{"formula": "heazlewoodite (nickel subsulfide)", "case": "(0001) face, t_film = 9.3 Å", "xc": "revPBE", "vacuum work function [eV]": 5.09}
{"formula": "face-centered cubic palladium", "case": "(111) face, t_film = 9.0 Å", "experimental value": "work function = 5.55 eV ((111) face)", "xc": "PBEsol", "vacuum work function [eV]": 5.41}
{"formula": "BeNi3Al2", "case": "film with its surfaces parallel to the (010) planes, parent-cubic {110} orientation, thickness of about 12 Å, with replacement of the outermost aluminum by silicon", "xc": "PBE", "vacuum work function [eV]": 4.95}
{"formula": "CoNiGe2", "sg": "Pmn2_1", "case": "(010) face, t_film = 10.7 Å", "xc": "RPBE", "vacuum work function [eV]": 4.51}
{"formula": "ordered Zr0.5Hf0.5N", "sg": "P4/mmm", "case": "(110) face, t_film = 6.8 Å", "xc": "r2SCAN", "vacuum work function [eV]": 2.11}
{"formula": "fluorite-type Al2Cu", "sg": "Fm-3m", "case": "(110) surface, 4.1 Å film", "xc": "LDA", "vacuum work function [eV]": 4.58}
{"formula": "AlVSe2S2", "sg": "Pm", "case": "atomically thin sheet, 2 monolayers", "xc": "LDA", "remark": "doubtful", "vacuum work function [eV]": 5.75}
{"formula": "Nb3NiZn", "sg": "I4mm", "case": "(110) face, t_film = 4.7 Å", "xc": "PBE", "vacuum work function [eV]": 4.44}
{"formula": "C54 titanium digermanide", "case": "(001) face, t_film = 6.6 Å", "xc": "PBEsol", "vacuum work function [eV]": 4.18}
{"formula": "body-centered cubic molybdenum", "case": "(110) face, t_film = 6.6 Å", "experimental value": "work function = 4.95 eV ((110) face)", "xc": "WC", "vacuum work function [eV]": 4.79}
{"formula": "HfAuGa", "sg": "P-6m2", "case": "(11-20) surface, 6.7 Å film", "xc": "PBE", "vacuum work function [eV]": 4.46}
{"formula": "MoSi2", "case": "(001) film, about 8 Å thick, with Ge for the outermost Si", "xc": "optB86b-vdW", "vacuum work function [eV]": 4.57}
{"formula": "Ca2P", "sg": "R-3m", "case": "(10-11) face, t_film = 10.6 Å", "xc": "r2SCAN", "vacuum work function [eV]": 2.52}
{"formula": "NiAsSe", "sg": "P2_13", "case": "(001) face, t_film = 11.8 Å", "xc": "PBE", "vacuum work function [eV]": 4.84}
{"formula": "Ni3Sn2", "sg": "Pnma", "case": "(001) surface, 16.4 Å film", "xc": "r2SCAN", "vacuum work function [eV]": 4.71}
{"formula": "SnSi2", "sg": "I4/mmm", "case": "(110) surface, 11.8 Å film", "xc": "SCAN", "vacuum work function [eV]": 4.22}
{"formula": "lithium vanadium oxyfluoride (Li2VO2F)", "case": "film with its surfaces parallel to the (100) planes, film thickness ~9 Å, plane indexed on the ordered lattice, Mn replacing the outermost V atoms", "xc": "PBEsol", "vacuum work function [eV]": 4.11}
{"formula": "Ta2VC3", "sg": "P-3m1", "case": "(10-10) face, t_film = 8.1 Å", "xc": "revPBE", "vacuum work function [eV]": 3.76}
{"formula": "Ni2PI", "sg": "Cm", "case": "(010) face, t_film = 7.4 Å", "xc": "LDA", "vacuum work function [eV]": 5.10}
{"formula": "carbon (C)", "sg": "R-3m", "case": "atomically thin sheet, 2 monolayers", "experimental value": "C (graphene, P63/mmc): work function = 4.31 eV (monolayer, film, 300 K, scanning Kelvin probe microscopy with gold-calibrated tip)", "xc": "LDA", "remark": "doubtful", "vacuum work function [eV]": 4.57}
{"formula": "NbW2", "sg": "Fmmm", "case": "(010) surface, 6.8 Å film", "xc": "PBE", "vacuum work function [eV]": 4.75}
{"formula": "gray antimony (Sb)", "case": "(11-20) face, t_film = 4.4 Å", "experimental value": "Sb (R-3m): work function = 4.63 eV", "xc": "PBE", "vacuum work function [eV]": 4.37}
{"formula": "niobium nitride (NbN)", "case": "film with its surfaces parallel to the (10-10) planes, around 8 Å in thickness", "xc": "PBE", "vacuum work function [eV]": 3.58}
{"formula": "TaVP2", "sg": "Imm2", "case": "(100) face, t_film = 6.5 Å", "xc": "PBE", "vacuum work function [eV]": 4.77}
{"formula": "bismuth selenide (Bi2Se3)", "case": "Cl(Se) (6-fold site) in a sheet, biaxial strain ε∥ = +1%, Cl doping level 16.7%", "xc": "PBE", "vacuum work function [eV]": 4.36}
{"formula": "Mo2C", "sg": "Pbcn", "case": "(010) surface, 6.0 Å film", "experimental value": "Mo2C (phase not stated): work function = 4.74 eV", "xc": "PBE", "vacuum work function [eV]": 3.82}
{"formula": "IrRh2Sn", "sg": "I4/mmm", "case": "(100) surface, 4.0 Å film", "xc": "PBEsol", "vacuum work function [eV]": 4.60}
{"formula": "HfSeTe", "sg": "P3m1", "case": "atomically thin sheet, 1 monolayer", "xc": "optB88-vdW", "vacuum work function [eV]": 4.87}
{"formula": "Au3AgIn", "sg": "P3m1", "case": "(11-20) face, t_film = 6.9 Å", "xc": "LDA", "vacuum work function [eV]": 4.91}
{"formula": "Ga2SbAs", "sg": "P4mm", "case": "sheet, 1 layer", "xc": "PBE+D3(BJ)", "remark": "doubtful", "vacuum work function [eV]": 4.66}
{"formula": "HfMnGe", "sg": "P-62m", "case": "(10-10) face, t_film = 11.3 Å", "xc": "PBEsol", "vacuum work function [eV]": 3.82}
{"formula": "TiMoSi2", "sg": "P2_1/m", "case": "(010) face, t_film = 8.0 Å", "xc": "PBE", "vacuum work function [eV]": 4.50}